1. SiGeO$_4$ (space group P2$_1$, No. 4), (100) face, 4.4 Å film: PBEsol specific surface energy 0.46 J/m^2
2. Co$_3$Ti$_3$GeSi$_2$ (space group P31m, No. 157), neutral Ti vacancy defect (VTi), 27-atom cell, from the pure elements: LDA (remark: doubtful: it includes the strain energy of another functional's geometry) defect formation enthalpy ΔH$_f$ 3.41 eV
3. SiO$_2$ (space group Cc, No. 9), (010) face, 4.4 Å film: HSE06@PBE calculated minimum direct energy gap 7.320 eV [experimental value: bulk SiO2 (P42/mnm): optical gap = 8.75 eV (single crystal, 290 K, optical absorption threshold)]
4. Ga$_4$PAs$_3$ (space group R3m, No. 160), Fe dopant on a Ga site (FeGa) (site 1 of 4), under -0.5% of biaxial strain in the (0001) plane ({111} on the underlying cubic axes), 1 in 16: PBE (remark: doubtful: the moment doesn't fit the electron count, so bands are partly filled on this k-mesh) total magnetic moment per cell 4.064 Bohr magnetons, highest spin moment of any atom 3.008 Bohr magnetons
5. PtHfS$_2$Se$_2$ (space group Pm, No. 6), neutral antisite S on the Se sublattice (SSe) (next to 1 Hf and 2 Pt), 24-atom cell: SCAN calculated largest energy gap near the Fermi level 0.824 eV, calculated E$_{gap}$ (HOMO-LUMO) 0.824 eV
6. Li$_4$NH (space group I4$_1$/a, No. 88), (001) face, 9.8 Å film: PBE+D4 VBM depth below vacuum 2.36 eV
7. In3GaSe4 (space group P3m1), Cl substituting for Se (site 1 of 4), 1 in 16: LDA (remark: doubtful) total magnetic moment per cell 0.415 Bohr magnetons, highest spin moment of any atom 0.027 Bohr magnetons
8. GeBiSbTe4 (space group Pm), sheet, 1 layer: r2SCAN (remark: doubtful) VBM depth below vacuum 5.35 eV